GGA-PBEsol predicts that tetragonal PdTa2 (I4/mcm, No. 140) has a mean atomic volume of 17 Å3/atom.

HISS predicts that orthorhombic In3Nb2HfTi6 (Cmmm, No. 65) has a mean atomic volume of 19 Å3/atom.

HSE gives ScNbO4 (C2/m) (+1.6% biaxial strain in the (001) plane) a mean atomic volume of 14 Å3/atom.

GGA-PBEsol predicts that tetragonal Au2BaO4 (I4_1/a, No. 88) has a mean atomic volume of 15 Å3/atom. When it is measured, the volume is 15.14 Å³/atom (diffraction).

rev-vdW-DF2 gives orthorhombic TaInTlKSe4 (I222, No. 23) a mean atomic volume of 31 Å3/atom.

HSE gives tetragonal SnScTe (P4/nmm, No. 129) (+0.5% biaxial strain parallel to (001)) a mean atomic volume of 25 Å3/atom.

GGA-PBEsol gives hexagonal MoAs (P-6m2, No. 187) a mean atomic volume of 16 Å3/atom.

r²SCAN predicts that triclinic Cu2BaGeS3Se (P1, No. 1) (+1% biaxial strain parallel to (100)) has a mean atomic volume of 23 Å3/atom.

SevenNet-0+D3(BJ) (machine-learned potential) predicts that BeHg3S2Se2 (Fmm2) (-2% biaxial strain in the (001) plane) has a mean atomic volume of 23 Å3/atom.

GGA-PBEsol gives trigonal PdCsO6I (P312, No. 149) a mean atomic volume of 17 Å3/atom.

optB88-vdW gives tetragonal ZrTe (P4/nmm, No. 129) (+1.2% biaxial strain parallel to (001)) a mean atomic volume of 27 Å3/atom. In experiments on unstrained ZrTe (P-6m2), the volume is 23.63 Å³/atom (diffraction).

HSE gives orthorhombic In2SeBr2Cl2 (Fmmm, No. 69) a mean atomic volume of 34 Å3/atom.

r2SCAN+rVV10 gives orthorhombic AlNi2 (Cmc2_1, No. 36) (at a pressure of 10 GPa) a mean atomic volume of 11 Å3/atom.

GGA-PBEsol gives MgLa2SiO6 (I4/m) (-1.2% biaxial strain in the (001) plane) a mean atomic volume of 11 Å3/atom.

HSE gives tetragonal ordered In2.5Ga0.5S4 (I-4, No. 82) ([110] axis strained uniaxially by -2%) (remark: doubtful: this method may have relaxed the cell to another structure than the given one) a mean atomic volume of 23 Å3/atom.

r²SCAN gives Ca2ZnAl (Cmcm) a mean atomic volume of 25 Å3/atom.

r²SCAN gives tetragonal Al4PAs2Sb (I-42m, No. 121) a mean atomic volume of 24 Å3/atom.

optB88-vdW gives tetragonal ordered Hf0.5Zr0.5Zn (P4mm, No. 99) a mean atomic volume of 19 Å3/atom.

r2SCAN+rVV10+SOC gives cubic ordered Hf0.5Zr0.5Ta2 (F-43m, No. 216) a mean atomic volume of 20 Å3/atom.

HSE predicts that cubic Mn3Si (Pm-3n, No. 223) (remark: doubtful) has a mean atomic volume of 15 Å3/atom. Experiment gives Mn3Si (Fm-3m) a volume of 11.71 Å³/atom (diffraction).

TM gives cubic ZnPtHfMg (F-43m, No. 216) a mean atomic volume of 17 Å3/atom.

r²SCAN gives tetragonal Ga2Cu2Y (I4/mmm, No. 139) a mean atomic volume of 17 Å3/atom.

r²SCAN gives cubic CdF2 a mean atomic volume of 13 Å3/atom. Measurements on CdF2 (Fm-3m) find a volume of 13.03 Å³/atom (diffraction).

EAM (force field) predicts that Au3Ag2 (C2/m) has a mean atomic volume of 17 Å3/atom.